Computed values

trigonal Rh-Al compound RhAl (space group #156) was studied in PBE, where its volume equals 14.5 Å^3/atom. CdHgSSe (space group R3m) (+1.6% uniaxial strain along [0001]) was studied in PET-OMAD-S (machine-learned potential), where its frequency of the lowest Γ-point optical mode (negative values denote imaginary frequencies) equals 26.28 cm⁻¹. Pb2Al3 (space group Immm) (on the lattice of Ga2Al3) was studied in PBEsol, where its density of states within about 0.2 eV of the Fermi energy equals 0.396 states/eV per atom. rhombohedral NaMoO₂ (sodium molybdenum oxide) (space group #166) (ε_biax = +2.4% in the (0001) plane, all other strains zero) was studied in WC, where its density of states within about 0.2 eV of the Fermi energy equals 0.302 states/eV per atom and its mean Fermi velocity ⟨v_F⟩ equals 5.944 10⁵ m/s. Within AM05, Ti (space group Im-3m) is found to have a density of states within about 0.2 eV of the Fermi energy of 2.192 states/eV per atom and a mean Fermi velocity ⟨v_F⟩ of 3.076 10⁵ m/s. Within PBE, tetragonal ScAgC₂ (scandium silver carbide) (space group #129) (at 4 GPa) is found to have a density of states within about 0.2 eV of the Fermi energy of 0.203 states/eV per atom. SiGe (space group Pmm2) was studied in PBE, where its volume equals 22.1 Å^3/atom. monoclinic Au-Cu-Sn compound AuCu₃Sn₄ (space group #10) (+3% uniaxial strain parallel to [100]) was studied in PBEsol, where its lattice parameter a equals 5.290 Å, its lattice constant b equals 4.183 Å, its unit-cell parameter c equals 7.104 Å, its mass density equals 9.110 g/cm³, its avg. NN distance r_NN equals 2.654 Å and its shortest bond length from Au to its first coordination sphere equals 2.645 Å. Within PBE, rhombohedral HfNbO₄ (hafnium niobium oxide) (space group #166) (remark: without LO-TO splitting) is found to have a highest optical phonon frequency at Γ of 568 cm⁻¹. rhombohedral Cu₂O (copper oxide) (space group #166) (+1.2% uniaxial strain parallel to [11̄00]) was studied in PET-OMAD-S (machine-learned potential) (remark: without LO-TO splitting), where its highest optical phonon frequency at Γ equals 710 cm⁻¹. Experimentally, unstrained Cu2O (Pn-3m) has a highest zone-centre phonon of 79 meV (Γ4- (Γ15-) mode). Cu2MgHfSe4 (space group P-3m1) was studied in MACE-MPA-0 (machine-learned potential) (remark: without LO-TO splitting), where its highest optical phonon frequency at Γ equals 316 cm⁻¹. tetragonal Fe-Co compound Fe₃Co₂ (space group #139) (biaxial ε_∥ = +1.5%, (001) plane) was studied in PBEsol, where its volume equals 11.1 Å^3/atom. orthorhombic TlNbO₄ (thallium niobium oxide) (space group #65) was studied in PBE, where its frequency of the lowest Γ-point optical mode (negative values denote imaginary frequencies) equals -113.6 cm⁻¹. Within PBEsol, wurtzite CdTe (space group #186) (biaxial ε_∥ = -1%, (0001) plane) is found to have a lattice parameter a of 4.539 Å, a unit-cell parameter c of 7.580 Å, a mass density of 5.893 g/cm³, an avg. NN distance r_NN of 2.798 Å, a shortest bond length from Te to its first coordination sphere of 2.798 Å and a maximum first-shell Te–neighbour separation r_max of 2.810 Å. In experiments on unstrained CdTe (hexagonal, P63mc), a = 4.57, c = 7.47 Å. In experiments on unstrained CdTe (wurtzite, P63mc), the density is 5.9 g/cm³ (300 K). tetragonal NaNbO₂S (space group #123) was studied in PBEsol (remark: doubtful), where its direction-averaged hole mass m_h (harmonic mean) equals 0.413 m_0. Within PET-OMat-S (machine-learned potential), tetragonal Fe-Co-Au compound Fe₂Co₃Au₃ (space group #99) is found to have an elastic tensor component C44 of 65.61 GPa, an isotropic Poisson ratio (VRH) of 0.355, a polycrystalline longitudinal elastic wave velocity v_l of 4.061 km s⁻¹, a transverse sound velocity v_t of the polycrystalline aggregate of 1.927 km s⁻¹ and an elastic-constant Debye temperature T_D of 268.0 K. Within r2SCAN, trigonal BaSi₂ (space group #164) (remark: without LO-TO splitting) is found to have a highest optical phonon frequency at Γ of 402 cm⁻¹. In the lab, BaSi2 (orthorhombic, Pnma) shows a highest zone-centre phonon of 486 cm⁻¹ (film, Raman microscopy). Within PET-MAD-S 1.6 (machine-learned potential), rhombohedral In₃Ga₂P₄As (space group #160) is found to have a volume of 24.0 Å^3/atom. Within HSE06, hexagonal GaAl₂N₃ (gallium aluminum nitride) (space group #186) (sheared by +1.8% between the [11̄00] and [0001] axes) is found to have a calculated minimum vertical band gap of 4.323 eV. In the lab, GaAl2N3 (alloy, P63mc) shows a band gap of 4.87 eV (film, optical transmittance and reflectance). triclinic B₄N₂AsP (space group #1) (-1% uniaxial strain parallel to [001]) was studied in PBEsol, where its maximum first-shell P–neighbour separation r_max equals 1.995 Å and its strain averaged over the two transverse directions equals 0.377 %. tetragonal Pb₂SnTiO₆ (lead tin titanium oxide) (space group #123) was studied in PBEsol (remark: without LO-TO splitting), where its highest optical phonon frequency at Γ equals 745 cm⁻¹. Within PBE, Ca2ScBiO6 (space group P4/mmm) (on the lattice of Sr2ScBiO6) is found to have an avg. NN distance r_NN of 2.209 Å and a mean Ca-site bond distance (CN = 12) of 2.978 Å. Within GW (G0W0@PBE), rhombohedral ScAlN₂ (scandium aluminum nitride) (space group #166) (+3% uniaxial strain parallel to [112̄0]) is found to have a calculated band gap of 1.91 eV. cubic Rb₂TaNbS₆ (rubidium tantalum niobium sulfide) (space group #225) was studied in PET-MAD-S 1.6+D3(BJ) (machine-learned potential), where its frequency of the lowest Γ-point optical mode (negative values denote imaginary frequencies) equals -88.13 cm⁻¹. orthorhombic TaNbO₅ (tantalum niobium oxide) (space group #26) (-1.5% uniaxial strain parallel to [100]) was studied in PBEsol, where its lattice parameter a equals 3.728 Å, its lattice constant b equals 7.339 Å, its unit-cell parameter c equals 6.222 Å, its mass density equals 6.903 g/cm³, its avg. NN distance r_NN equals 1.931 Å and its shortest bond length from O to its first coordination sphere equals 1.896 Å. Within r2SCAN, trigonal Bi₃ScO₆ (bismuth scandium oxide) (space group #156) (remark: doubtful: it includes the strain energy of another functional's geometry) is found to have an E_form of -1.81 eV per atom. orthorhombic Mg₄HfTiS₈ (magnesium hafnium titanium sulfide) (space group #17) was studied in r2SCAN, where its volume equals 20.8 Å^3/atom. Within PBEsol, WMo (space group Cmmm) (+0.5% uniaxial strain along [001]) (remark: without LO-TO splitting) is found to have a highest optical phonon frequency at Γ of 249 cm⁻¹. SrZnSe2 (space group P3m1) (at 0.5 GPa) was studied in PBE, where its calculated band gap equals 0.99 eV. Within LDA, trigonal TaVN₂ (tantalum vanadium nitride) (space group #156) (-1% uniaxial strain parallel to [0001]) is found to have a density of states within about 0.4 eV of the Fermi energy of 0.567 states/eV per atom. W2Re (space group Fmmm) (-1% biaxial strain in the (001) plane) was studied in PBEsol, where its lattice parameter a equals 3.095 Å, its lattice constant b equals 4.395 Å, its unit-cell parameter c equals 13.40 Å, its mass density equals 20.19 g/cm³, its avg. NN distance r_NN equals 2.688 Å and its shortest bond length from Re to its first coordination sphere equals 2.688 Å. monoclinic SnWO₅ (tin tungsten oxide) (space group #6) (biaxial ε_∥ = +1.6%, (001) plane) was studied in SevenNet-l3i5 (machine-learned potential), where its volume equals 14.7 Å^3/atom.